Simulation summary

formula & symmetry & theory & remark & result & measured \\
\hline
trigonal BiTeI & P3m1 & vdW-DF3-opt2 & - & lattice constant a 4.368 Å; lattice constant c 6.875 Å & a = 4.31, c = 6.83 Å (CdI2 type (C6)) \\
antigorite (Mg48Si34O85(OH)62) & - & r2SCAN0 & - & lattice constant a 7.248 Å; lattice constant b 9.187 Å; lattice constant c 43.170 Å; cell angle β 91.34 degrees & - \\
cubic Ni2SiO4 & Fd-3m & HSE06 & - & lattice constant a 8.046 Å & a = 8.044 Å (single crystal, 296 K, single-crystal X-ray diffraction at 23 C) \\
hcp Hf & P63/mmc & vdW-DF2 & - & lattice constant a 3.249 Å; lattice constant c 5.136 Å & a = 3.19 Å (experimental value quoted from Kittel and Donohue) \\
orthorhombic Bi6Cu3S10I & Pnma & B3LYP & it relaxed far from the starting structure & lattice constant a 18.439 Å; lattice constant b 4.108 Å; lattice constant c 28.104 Å & a = 17.476, b = 4.008, c = 27.391 Å (296 K, diffraction, on the paper's own axes) \\
orthorhombic Cd4P2I3 & Pbca & rVV10 & - & lattice constant a 12.825 Å; lattice constant b 13.101 Å; lattice constant c 12.896 Å & a = 12.654, b = 12.89, c = 12.725 Å (diffraction, on the paper's own axes) \\
Fe2Mo3O8 & P63mc & B3LYP & - & lattice constant a 5.811 Å; lattice constant c 10.196 Å & a = 5.773, c = 10.054 Å (hexagonal kamiokite, paramagnetic, 300 K, powder X-ray diffraction refinement) \\
cubic Ca3Al2Si3O12 & Ia-3d & B3LYP & - & lattice constant a 11.926 Å & a = 11.851 Å (garnet, 298 K, X-ray diffraction) \\
orthorhombic CdSb & Pbca & r2SCANh & - & lattice constant a 6.527 Å; lattice constant b 8.314 Å; lattice constant c 8.617 Å & a = 6.47 Å (300 K, on the paper's own axes) \\
Y3Ga5O12 & Ia-3d & r2SCAN+D3 & - & lattice constant a 12.248 Å & a = 12.3 Å (garnet) \\
Heusler Pd2TiSn & Fm-3m & BLYP & - & lattice constant a 6.581 Å & a = 6.335 Å (cubic MnCu2Al-type full Heusler, 300 K, powder XRD) \\
berthierite (FeSb2S4) & - & HSE06+D3 & D3 may have made this false & lattice constant a 11.251 Å; lattice constant b 3.741 Å; lattice constant c 13.803 Å & a = 11.423, b = 3.765, c = 14.174 Å (diffraction, on the paper's own axes) \\
monoclinic ZnWO4 & P2/c & r2SCANh & - & lattice constant a 4.669 Å; lattice constant b 5.712 Å; lattice constant c 4.901 Å; cell angle β 90.59 degrees & a = 4.698, b = 5.722, c = 4.928 Å (powder XRD, on the paper's own axes) \\
skutterudite RhAs3 & - & rev-vdW-DF2 & - & lattice constant a 8.532 Å & a = 8.443 Å (skutterudite, 298 K) \\
hexagonal In2BP3O12 & P6_3/m & optB86b-vdW & - & lattice constant a 8.187 Å; lattice constant c 7.818 Å & a = 8.17, c = 7.737 Å (293 K, diffraction) \\
brucite (Mg(OH)2) & - & revPBE+D3 & - & lattice constant a 3.162 Å; lattice constant c 4.562 Å & a = 3.147, c = 4.769 Å (brucite, 299 K, X-ray diffraction) \\
antifluorite Li2S & Fm-3m & vdW-DF2 & - & lattice constant a 5.751 Å & a = 5.71 Å (fluorite, X-ray diffraction) \\
cubic USi3 & Pm-3m & AM05 & - & lattice constant a 3.969 Å & a = 4.035 Å (Cu3Au type) \\
orthorhombic IrGe & Pnma & vdW-DF3-opt2 & - & lattice constant a 5.577 Å; lattice constant b 3.605 Å; lattice constant c 6.279 Å & a = 5.6, b = 3.494, c = 6.287 Å (295 K, powder X-ray diffraction, on the paper's own axes) \\
orthorhombic Cs2Hg3S4 & Ibam & vdW-DF-cx & - & lattice constant a 6.245 Å; lattice constant b 11.642 Å; lattice constant c 14.269 Å & a = 6.278, b = 11.601, c = 14.431 Å (293 K, diffraction, on the paper's own axes) \\
monoclinic Bi2CdS4 & C2/m & r²SCAN & - & lattice constant a 13.144 Å; lattice constant b 3.995 Å; lattice constant c 14.911 Å; cell angle β 115.95 degrees & a = 13.12, b = 3.986, c = 14.623 Å (single crystal, 296.2 K, single-crystal X-ray diffraction, on the paper's own axes) \\
MnWO4 & P2/c & MS2 & - & lattice constant a 4.765 Å; lattice constant b 5.735 Å; lattice constant c 4.978 Å; cell angle β 91.22 degrees & a = 4.823, b = 5.753, c = 4.992 Å (monoclinic wolframite, 1.5 K, diffraction, on the paper's own axes) \\
ZnIn2Te4 & I-4 & B3LYP & - & lattice constant a 6.357 Å; lattice constant c 12.782 Å & a = 6.122, c = 12.24 Å (defect chalcopyrite, 298 K) \\
rhombohedral Cr2(SO4)3 & R-3 & BEEF-vdW & - & lattice constant a 8.239 Å; lattice constant c 22.308 Å & a = 8.124, c = 21.944 Å (diffraction) \\
hemimorphite (Zn4Si2O7(OH)2·H2O) & - & r2SCAN+D3 & - & lattice constant a 8.388 Å; lattice constant b 10.699 Å; lattice constant c 5.065 Å & a = 8.366, b = 10.714, c = 5.113 Å (70 K, diffraction, on the paper's own axes) \\
CrS & C2/c & SCAN & - & lattice constant a 3.852 Å; lattice constant b 5.879 Å; lattice constant c 6.050 Å; cell angle β 101.91 degrees & - \\
cubic BaB6 & Pm-3m & r2SCAN+rVV10 & - & lattice constant a 4.260 Å & a = 4.28 Å (CaB6 type, X-ray diffraction) \\
B2 YRh & - & r²SCAN & - & lattice constant a 3.417 Å & a = 3.41 Å (CsCl type, 298 K) \\
trigonal Mg3Sb2 & P-3m1 & BLYP & - & lattice constant a 4.646 Å; lattice constant c 7.430 Å & a = 4.582, c = 7.244 Å (hexagonal) \\
hexagonal CsTi3Bi5 & P6/mmm & GGA-PBE & - & lattice constant a 5.819 Å; lattice constant c 9.984 Å & - \\
rock-salt AgCl & Fm-3m & HSEsol & - & lattice constant a 5.483 Å & a = 5.549 Å (chlorargyrite, rock salt, 299 K, X-ray diffraction) \\
spinel CdCr2O4 & Fd-3m & GGA-PBE & - & lattice constant a 8.673 Å & a = 8.589 Å (cubic spinel, single crystal, 10 K, x-ray diffraction) \\